First-principles data

| crystal | space group | system | measured | theory | remark | result |
|---|---|---|---|---|---|---|
| C10H6Se2 | #2 | - | - | rVV10 | - | orientationally averaged effective hole mass (harmonic average) 1.882 mₑ |
| AgAu2CuIn2 | #156 | - | - | PBEsol | - | calculated density 12.60 g cm⁻³; average nearest-neighbour interatomic distance 2.762 Å; cell length a 4.631 Å; lattice parameter c 5.638 Å; average distance from the Ag site to its 11 nearest neighbors 2.916 Å |
| AgCu2GaTe4 | #121 | - | - | AM05 | - | D(E) averaged from about 0.2 eV below to about 0.2 eV above EF 0.619 states/eV per atom |
| BaAs3 | #14 | cell parameters taken from BaP3 | - | revPBE0 | - | computed direct band gap 2.280 eV; median photon energy hν for optical transitions 4.866 eV |
| Ta3NbW2Ag2 | #25 | - | - | MACE-MPA-0 (machine-learned potential) | doubtful: it relaxed to a cell whose proportions differ from the given one's by over 8% | volume 18.0 Å³ per atom |
| NbRhCu2Ni2 | #44 | - | - | PBEsol | - | Debye temperature derived from elastic moduli 469.0 K |
| MgVRh2 | #225 | - | - | PET-OMat-S (machine-learned potential) | - | formation energy per atom -0.42 eV per atom |
| Y2Sc2BiSe3 | #65 | cell parameters taken from Y2Sc2BiTe3 | - | r2SCAN | - | average nearest-neighbour interatomic distance 2.976 Å; average distance from the Se site to its 6 nearest neighbors 3.000 Å |
| InBi | P4/nmm | +2.4% biaxial strain in the (110) plane | unstrained InBi (P4/nmm): volume 29.88 Å³/atom (diffraction) | LDA | - | volume 30.0 Å³ per atom |
| K3NaAu2Sb2 | #6 | - | - | PBEsol | - | me* 0.27 mₑ |
| Sc6Zr3SO2 | #12 | +2.25% [001]/[010] shear strain | - | PBEsol | - | D(E) averaged from about 0.4 eV below to about 0.4 eV above EF 0.955 states/eV per atom; E_strain 1.122 meV atom⁻¹; shear stress σs 0.880 GPa |
| Ba2SnTe5 | #8 | - | - | r2SCAN | - | D(E) averaged from about 0.2 eV below to about 0.2 eV above EF 0.066 states/eV per atom |